Simulation summary

Q: What does rVV10 give for Te3SeO8 [Pm]?
A: The volume per atom is 15.6 A^3/atom.
In experiments on Te3SeO8 (P-1), the volume is 14.64 Å³/atom (diffraction).

Task: estimate the r2SCAN+SOC result for InRh3 [#194].
Answer: volume per atom 15.1 A^3/atom

Task: estimate the DFT-PBEsol result for As2Ga4PSb [#25].
Answer: volume per atom 23.3 A^3/atom

Task: estimate the PBE0 result for BeMgSb4Sn2 [#121].
Answer: volume per atom 30.9 A^3/atom